Calculated properties

Crystal  Symmetry  System  Functional  Remark  Theoretical energy band gap [eV]  lab value
Ti4Pt4SiGe3  P-43m, No. 215  -  HSE06  -  1.67  -
ZrMo3CN3  P3m1  on the lattice of TiMo3CN3  rev-vdW-DF2  -  0.00  -
CdI2-type HfS2  -  +1.5% shear strain between [1-100] and [11-20]  r2SCAN+rVV10  -  1.30  unstrained HfS2 (P-3m1): band gap 1.96 eV (indirect)
r-BS  R-3m  -  HSE06+D3(BJ)  -  2.91  optical gap 3.1 eV (rhombohedral (r-BS), powder, absorption onset at 400 nm, p-type, UV-vis absorption)
La7Zn  Fm-3m, No. 225  -  HSE06  -  0.00  -
Be2Cd2STe3  Pmm2, No. 25  on the lattice of Be2Hg2STe3  HSE06  -  1.90  -
MgZn2O3  P-3m1  -  PBE0  -  4.41  MgZn2O3 (alloy, P63mc): band gap 3.99 eV (film, optical transmission)
NaRhF6  R-3, No. 148  -  LDA  -  0.00  -
AgCd2GaTe4  Pmn21, No. 31  -  HISS  -  1.84  -
HfNiSi  Pnma  on the lattice of HfPtSi  LDA  -  0.00  -
RbAsS2  Cc, No. 9  -  M06-SX  -  3.07  -
CaIrGe2  R-3m  -  HSE12s  -  0.00  -
Ba2CN2BrCl  Cm, No. 8  -  HSE06  -  5.06  -
K4Ca4Bi3As  I4mm, No. 107  -  HSE06  -  1.51  -
ScMoN3  Cmcm, No. 63  -  HSE06  -  1.25  -
InGaAl2P4  Amm2, No. 38  -  r²SCAN  -  1.72  -
SnSi7  Amm2, No. 38  +2.25% uniaxial strain along [001]  LDA  -  0.00  -
BiIn2ScTe6  Cm, No. 8  -  optB88-vdW  doubtful: the gap is so narrow that the bands may be crossed or inverted  0.13  -
Mg2Er  I41/amd, No. 141  -  HSE06  -  0.00  -
Ru2O3  Immm, No. 71  -  PBEsol+DMFT  -  0.00  -
Zr2CuGe  P4/mmm, No. 123  on the lattice of Ti2CuGe  HSEsol  -  0.00  -
NaCoF6  R-3, No. 148  on the lattice of NaIrF6  SCAN+rVV10  -  0.00  -
ScIn3  I4/mmm, No. 139  on the lattice of YIn3  r²SCAN  -  0.00  -
In3NbO4  Imm2, No. 44  -  HSE06  -  1.93  -
Be3Cu5S6Se2  P3m1, No. 156  -  r²SCAN  -  0.00  -
SrNi2In3  P6/mmm, No. 191  -  PBEsol+DMFT  -  0.00  -
pyrite-type GeN2  -  -  HSEsol  -  3.62  -
ScGaCo2  I4/mmm, No. 139  -  HSE06  -  0.00  -
MgP2O6  P-31m, No. 162  on the lattice of MgAs2O6  HSE06  -  5.68  -
PtPdIn  C2/m, No. 12  -  HSE06  -  0.00  -
Mn2PtB2  Cmmm, No. 65  -  LDA  -  0.00  -
WGeSi  Fdd2, No. 43  -  GAM  -  0.00  -